Calculated properties

| Crystal | Symmetry | System | Method | Remark | Result | observed |
|---|---|---|---|---|---|---|
| MnBiInTe₄ | R3m, #160 | - | DFT (LDA) | - | magnetization M 0.66 Bohr magnetons per atom | - |
| TiO₂(001) | Pnma, #62 | slab thickness = 13.6 Å | MACE-MPA-0 (machine-learned potential) | - | surface energy σ 0.84 J/m^2 | TiO2 (rutile, P42/mnm): mean surface energy = 2.2 J/m² (anhydrous surface) |
| SnS2 | Fd-3m | (001) surface, 7.8 Å film | DFT (r2SCAN) | - | ionization potential 6.21 eV | SnS2 (2H polytype, hexagonal layered, P-3m1): ionisation energy = 6.44 eV (single crystal, (001) face, 300 K, XPS valence band and secondary electron cut-off) |
| TiNbN2 | Pmm2 | Ta substituting for Nb, 1 in 8 | DFT-PBE | - | ΔE_sub 0.04 eV | - |
| SnSi₄C₅ | Cm, #8 | point defect P_C (site 3 of 5), 1 out of 15 | GFN1-xTB (tight binding) | - | computed max. energy gap near EF 1.169 eV; computed highest occupied to lowest unoccupied eigenvalue gap 0.000 eV | - |
| 2H-SiC(11-20) | - | 6.2 Å thick hydrogen-passivated film | HSE06@PBE | - | ionization potential 5.93 eV | - |
| C54 TiSi₂(100) | Fddd, #70 | slab thickness = 4.8 Å | PET-MAD-S 1.6 (machine-learned potential) | - | surface energy σ 2.09 J/m^2 | - |
| Mo6C5 | C2/m | - | MACE-MPA-0 (machine-learned potential) | - | lowest optical-branch frequency at the BZ center (negative for an imaginary mode) 105.1 cm-1 | - |
| ZnCd3Se4 | I-42m | - | PBE+D3(BJ) | - | lattice parameter a 6.397 Å; lattice constant c 9.165 Å; density ρ 6.363 g/cm^3; mean nearest-neighbour distance 2.621 Å; average interlayer spacing 4.582 Å | - |
| Y₃GaAlN₅ | Cm, #8 | point defect V_Y× (site 1 of 3), 30-atom supercell | DFT-PBEsol | doubtful: the moment doesn't fit the electron count, so bands are partly filled on this k-mesh | M_tot per cell 1.603 μ_B; maximum spin magnetic moment on a single atom 0.153 μ_B | - |
| zinc-blende ZnTe | - | point defect Al_Zn, 1 out of 16 | DFT-PBE | - | computed max. energy gap near EF 1.004 eV; computed highest occupied to lowest unoccupied eigenvalue gap 0.000 eV | undoped ZnTe (F-43m): band gap = 2.26 eV |
| Zn4S3Se | Cm | (010) surface, 9.8 Å film | DFT (LDA) | - | computed Eg 2.28 eV | - |
| L12 Pt₃Mn(111) | Pm-3m, #221 | slab thickness = 9.1 Å | DFT-PBE | - | work function Φ 5.18 eV | - |
| Li₂TaNbO₆ | R-3, #148 | - | DFT-PBE | - | hole effective mass (harmonic mean over directions) 1.711 mₑ | - |
| β-BaZn₂As₂(101) | - | slab thickness = 3.9 Å | DFT-PBEsol | - | mean nearest-neighbour distance 2.579 Å; film thickness t from the outermost nuclear positions 2.457 Å; shortest interatomic distance 2.427 Å | - |
| PbSnS₂ | R-3m, #166 | point defect Sn_Pb×, 28-atom supercell | HSE06@PBE | - | computed highest occupied to lowest unoccupied eigenvalue gap 0.141 eV | - |